First-principles data

orthorhombic Nb$_3$WO$_8$ [Cmmm] | r²SCAN | lattice constant a 6.987 Å | lattice constant b 7.019 Å | lattice constant c 5.697 Å | density 7.020 g/cm³ | mean distance to the nearest neighbour 1.999 Å | shortest distance from Nb to its first shell of neighbours 2.014 Å
monoclinic SbNb$_2$VO$_{10}$ [Pm] | r²SCAN | lattice constant a 3.820 Å | lattice constant b 3.756 Å | lattice constant c 12.84 Å | density 4.679 g/cm³ | mean distance to the nearest neighbour 1.861 Å | β of the conventional cell 92.86 °
tetragonal HfMoO$_5$ [I4mm] | PBEsol | lattice constant a 5.255 Å | lattice constant c 9.619 Å | density 4.432 g/cm³ | mean distance to the nearest neighbour 1.855 Å
orthorhombic ordered SrZr$_{0.5}$Ti$_{0.5}$O$_3$ [Pmm2] | PBE | lattice constant a 4.060 Å | lattice constant b 8.034 Å | lattice constant c 4.179 Å | density 4.999 g/cm³ | mean distance to the nearest neighbour 2.094 Å
trigonal HfMoN$_2$ [P$\bar{3}$m1], (0001)-plane biaxial strain: -1.5% | PBE | lattice constant a 2.916 Å | lattice constant c 5.841 Å | density 11.68 g/cm³ | mean distance to the nearest neighbour 2.215 Å | shortest distance from Hf to its first shell of neighbours 2.256 Å | longest distance from Hf to its first shell of neighbours 2.256 Å
cubic Cu$_2$AuAl [Fm$\bar{3}$m] | PBEsol | lattice constant a 6.009 Å | density 10.75 g/cm³ | mean distance to the nearest neighbour 2.602 Å | shortest distance from Cu to its first shell of neighbours 2.602 Å | longest distance from Cu to its first shell of neighbours 2.602 Å
rhombohedral InBN$_2$ [R3], P = 10 GPa | r2SCAN+D3(BJ) | lattice constant a 5.053 Å | lattice constant c 18.08 Å | density 5.745 g/cm³ | mean distance to the nearest neighbour 1.614 Å | shortest distance from N to its first shell of neighbours 1.403 Å | longest distance from N to its first shell of neighbours 1.531 Å
HfTiO4 [P21], -1.6% biaxial strain in the (001) plane | PBEsol | lattice constant a 4.866 Å | lattice constant b 4.953 Å | lattice constant c 5.173 Å | density 7.825 g/cm³ | mean distance to the nearest neighbour 1.970 Å | shortest distance from Hf to its first shell of neighbours 2.010 Å [observed: unstrained HfTiO4 (Pbcn): density 7.21 g/cm³]
rhombohedral SbBN$_2$ [R3] | r2SCAN+D3(BJ) | lattice constant a 4.784 Å | lattice constant c 28.34 Å | density 4.272 g/cm³ | mean distance to the nearest neighbour 1.602 Å
orthorhombic ordered In$_{0.5}$Al$_{0.5}$P$_{0.5}$As$_{0.5}$ [Pmm2], (001)-plane biaxial strain: -3% | PBE | lattice constant a 3.982 Å | lattice constant b 4.010 Å | lattice constant c 6.018 Å | density 4.280 g/cm³ | mean distance to the nearest neighbour 2.450 Å | shortest distance from As to its first shell of neighbours 2.459 Å
rhombohedral ScIn$_3$O$_6$ [R3], -3% axial strain in the [0001] direction | PBEsol | lattice constant a 5.508 Å | lattice constant c 14.07 Å | density 6.542 g/cm³ | mean distance to the nearest neighbour 2.100 Å | shortest distance from In to its first shell of neighbours 2.122 Å | longest distance from In to its first shell of neighbours 2.267 Å
monoclinic Ni$_3$V$_4$O$_6$F$_6$ [C2] | PBE+U | lattice constant a 10.51 Å | lattice constant b 7.812 Å | lattice constant c 7.912 Å | β of the conventional cell 129.0 °
Pb2TiTaO6 [Fm-3m], at 4 GPa | PBEsol | lattice constant a 7.921 Å | density 9.878 g/cm³ | mean distance to the nearest neighbour 2.139 Å
cubic Pr$_4$NiCd [F$\bar{4}$3m] | PBE | lattice constant a 14.05 Å [observed: a = 13.902 Å (Guinier powder X-ray diffraction)]
PbSnSTe [R3m] | PBEsol | lattice constant a 4.312 Å | lattice constant c 21.04 Å | density 7.143 g/cm³ | mean distance to the nearest neighbour 2.976 Å | shortest distance from Sn to its first shell of neighbours 2.905 Å | longest distance from Sn to its first shell of neighbours 3.121 Å
tetragonal Pb$_3$ZrNb$_2$O$_9$ [P4/mmm], (001)-plane biaxial strain: +1% | r²SCAN | lattice constant a 4.131 Å | lattice constant c 12.22 Å | density 8.300 g/cm³ | mean distance to the nearest neighbour 2.211 Å | shortest distance from Zr to its first shell of neighbours 2.065 Å | longest distance from Zr to its first shell of neighbours 2.097 Å